Simulation summary

At the PET-OMat-S (machine-learned potential) level, Na2MgZnB2N4 [C222] shows a V/N of 14.9 A^3/atom.
According to GGA-PBEsol, In2TaNbO8 [P2] has a V/N of 12.1 A^3/atom.
According to AM05, chalcopyrite GaAgTe2 has a V/N of 30.8 A^3/atom. As measured, it has a volume of 29.51 Å³/atom (diffraction).
At the r2SCAN+rVV10 level, Ni2Pt2V [C2/m, no. 12] shows a V/N of 12.7 A^3/atom.
According to r2SCAN+D3(BJ), Pt3TeS5 [Cm, no. 8] has a V/N of 19.8 A^3/atom.
At the HSE level, InFe2Nb [Fm-3m, no. 225] (under biaxial strain of +2% in the (110) plane) shows a V/N of 14.4 A^3/atom.
At the GGA-PBEsol level, PdZrMg2 [P4/mmm, no. 123] shows a V/N of 18.6 A^3/atom.
At the GGA-PBEsol level, TiSiC2 [R3m, no. 160] (at a pressure of 1.5 GPa) shows a V/N of 11.5 A^3/atom.
At the HSE level, Y2Sc2AlN5 [R3m] shows a V/N of 11.9 A^3/atom.
At the MACE-MPA-0+D3(BJ) (machine-learned potential) level, Mo2YLaN6 [Pm, no. 6] (uniaxial strain ε = -1.2% along [001]) shows a V/N of 15.5 A^3/atom.
At the WC level, pyrite-type PbO2 [Pa-3, no. 205] shows a V/N of 13.4 A^3/atom. In experiments on PbO2 (P42/mnm), the volume is 13.88 Å³/atom (diffraction).
At the AM05 level, NbAl2 [Cmmm] shows a V/N of 15.9 A^3/atom.
At the GGA-PBEsol level, ordered Sn0.25Si0.75 [Cmcm, no. 63] (under biaxial strain of -2% in the (001) plane) shows a V/N of 22.6 A^3/atom.
At the r2SCAN+SOC level, Cs3K2AgSb2 [R-3m] (-4.5% biaxial strain in the (0001) plane) shows a V/N of 38.8 A^3/atom.
At the HSE12s level, BiLiF4 [I4_1/amd, no. 141] shows a V/N of 13.2 A^3/atom. Experiment gives BiLiF4 (I41/a) a volume of 13.25 Å³/atom (diffraction).
At the HSE level, Co3VSe4 [P-43m, no. 215] shows a V/N of 18.4 A^3/atom.